dolomite-type Mg0.5Cd0.5CO3 in R-3 | PBE | computed bandgap energy: 3.51 eV
Si2CO6 in C2, +1.2% uniaxial strain along [010] | HSE06@PBE | computed bandgap energy: 8.40 eV
KAsO2 in Pbcm, -2% biaxial strain in the (100) plane | PW91 | computed bandgap energy: 3.60 eV
GaAl2PAs2 in P3m1, +1.5% biaxial strain in the (0001) plane | revPBE+D3(BJ) | computed bandgap energy: 0.95 eV
NiPt in Pm-3m, on the lattice of NiAl | PBEsol | computed bandgap energy: 0.00 eV; vs expt.: unstrained Pt0.5Ni0.5 (alloy, disordered fcc, Fm-3m): band gap = 0 eV (a metal, no gap)
Ba2CaTi3O9 in P-3m1, on the lattice of Ba2SrTi3O9 | LDA+U | computed bandgap energy: 2.20 eV
Hf2N2S in Immm | HSE06@PBE | computed bandgap energy: 3.28 eV
Ag2Ta8O21 in C2/m | HSE06@PBE | computed bandgap energy: 4.24 eV
GeBi2Te4, isolated sheet, +1.6% uniaxial strain in its plane, at right angles to a shortest lattice vector | HSE06@PBE | computed bandgap energy: 1.30 eV
orthorhombic ZnSb in Pbca | HSE06@PBE | computed bandgap energy: 0.52 eV; vs expt.: band gap = 0.56 eV (orthorhombic, 0 K)
La2TiRuO6 in P4/mmm, at 8 GPa | SCAN | computed bandgap energy: 0.00 eV
B4 MgO | GW (G0W0 from LDA) | computed bandgap energy: 5.95 eV; vs expt.: MgO (rocksalt, Fm-3m): band gap = 7.77 eV (300 K)
wurtzite GaP | LDA | computed bandgap energy: 1.20 eV; vs expt.: GaP (wurtzite, P63mc): band gap = 2.13 eV (nanostructure, 4 K)
ordered ScIn0.5Ga0.5Se3 in R3, +3% biaxial strain in the (0001) plane | HSE06 | computed bandgap energy: 1.40 eV
Sn2Sc2SeTe4 in Cm | PBE0 | computed bandgap energy: 1.60 eV
R-Nb2O5 in C2/m, +0.5% uniaxial strain along [010] | HSE06@PBE | computed bandgap energy: 4.06 eV; vs expt.: unstrained Nb2O5 (phase not stated): band gap = 3.49 eV
defect chalcopyrite CdGa2Te4 in I-4 | WC | computed bandgap energy: 0.96 eV
ScBN2 in C2/m | LDA | computed bandgap energy: 0.22 eV
CrNbO4 in Cmmm, spins ferromagnetic | PBE | computed bandgap energy: 0.00 eV; vs expt.: CrNbO4 (alloy, P42/mnm): band gap = 2.39 eV (UV-vis diffuse reflectance)
Mg2TlAlCl8 in Cmmm, at 0.5 GPa | HSE06@PBE | computed bandgap energy: 2.85 eV
NaBiS2 in R-3m, +1.6% biaxial strain in the (0001) plane, other dimensions held | HSE06@PBE | computed bandgap energy: 2.02 eV; vs expt.: NaBiS2 (alloy, Fm-3m): band gap = 1.4 eV (nanostructure, optical absorption)
ordered Sc0.6In0.2Al0.2N in Cm, +3.6% biaxial strain in the (100) plane, other dimensions held | PBE | computed bandgap energy: 0.92 eV
GeHf3O8 in Amm2 | revPBE | computed bandgap energy: 2.43 eV
InSe in P6_3/mmc | revPBE | computed bandgap energy: 0.00 eV; vs expt.: InSe (phase not stated): band gap = 1.32 eV (0 K)
3C-SiC in F-43m | PBE | computed bandgap energy: 1.36 eV; vs expt.: band gap = 2.2 eV (3C, 298 K)
MgSnO2 in Pm | PBEsol+D3 | computed bandgap energy: 1.33 eV
Li2MnF6 in P4_2/mnm | PBEsol | computed bandgap energy: 2.27 eV
ordered Hf0.75Zr0.25S1.25Se0.75 in Pm, +1.5% uniaxial strain along [100] | LDA | computed bandgap energy: 0.27 eV
ordered Pb2ZnSe0.5Te2.5 in Pm | PBEsol | computed bandgap energy: 0.50 eV
alpha-Ga2O3 in R-3c, +1.5% uniaxial strain along [1-100] | HSE06@PBE | computed bandgap energy: 4.30 eV; vs expt.: unstrained Ga2O3 (α, corundum, R-3c): band gap = 5.1 eV
BaLiTeF in P4/nmm | LDA | computed bandgap energy: 2.50 eV
Ti3SiGe4 in P-43m | PBEsol | computed bandgap energy: 0.00 eV